First-principles data

- (0001)-oriented alpha-Ti₂O₃ surface, 7.0 Å thick film: DFT-PBEsol DOS within ~0.2 eV of EF 1.246 states/eV per atom
- CaPd2As2 (space group I4/mmm), (100) surface, 8.7 Å film: DFT-PBE (remark: doubtful) DOS within ~0.2 eV of EF 0.439 states/eV per atom
- CoNiIn2 (space group P4/mmm), (110) surface, 6.5 Å film: DFT (LDA) DOS within ~0.2 eV of EF 0.810 states/eV per atom, largest local magnetic moment (spin contribution) 0.214 μB
- (112̄0)-oriented rhombohedral TiTaSi₂ surface (space group R3̄m, #166), 3.6 Å thick film: rev-vdW-DF2 DOS within ~0.2 eV of EF 0.649 states/eV per atom
- monoclinic NbSnS₄ (space group P2/m, #10), 2D form, 2 monolayers: PBE+D3(BJ) DOS within ~0.2 eV of EF 0.423 states/eV per atom
- (101̄0)-oriented trigonal AuCoAs₂ surface (space group P3̄m1, #164), 6.7 Å thick film: DFT-PBE DOS within ~0.2 eV of EF 0.753 states/eV per atom
- monoclinic HfTaSe₄ (space group P2/m, #10), 2D form, 2 monolayers: vdW-DF-cx DOS within ~0.2 eV of EF 0.384 states/eV per atom
- (0 0 1)-oriented tetragonal W₂Mo surface (space group I4/mmm, #139), 14.2 Å thick film: WC DOS within ~0.2 eV of EF 0.824 states/eV per atom
- (0 1 0)-oriented orthorhombic MoFeP surface (space group Pnma, #62), 5.5 Å thick film: DFT-PBEsol (remark: doubtful) DOS within ~0.2 eV of EF 1.247 states/eV per atom
- CaFeCoP2 (space group I-4m2): DFT-PBE DOS within ~0.2 eV of EF 0.548 states/eV per atom
- (112̄0)-oriented trigonal CoNiCu surface (space group P3m1, #156), 6.2 Å thick film: DFT-PBEsol DOS within ~0.2 eV of EF 1.138 states/eV per atom, spin polarisation near the Fermi level -68.59 %, largest local magnetic moment (spin contribution) 1.857 μB
- L10 NiPt (space group P4/mmm): DFT (LDA) DOS within ~0.2 eV of EF 1.862 states/eV per atom, mean carrier speed at the Fermi energy 2.921 10⁵ m/s, spin polarisation near the Fermi level -20.17 %, largest local magnetic moment (spin contribution) 0.404 μB [experimental value: Ni0.5Pt0.5 (alloy, Fm-3m): ordered moment = 0.28 μB (for Ni, magnetic diffuse neutron scattering)]